Calculations on Ti₂GaAl [Cmmm, #65] (-0.75% equibiaxial strain in (100)) with PBEsol yield a unit cell dimension a of 5.598 angstrom, a b-axis length of 7.895 angstrom, a lattice parameter c of 2.778 angstrom, a D_calc of 5.205 g cm⁻³, a ⟨dNN⟩ of 2.778 angstrom and a shortest Ga–neighbor distance in the first coordination shell of 2.778 angstrom.

Calculations on cubic SrTiO3 [Pm-3m] with PBEsol yield an atomic volume of 11.8 Å3/atom. When SrTiO3 (Pm-3m) is measured, the volume is 11.91 Å³/atom (diffraction).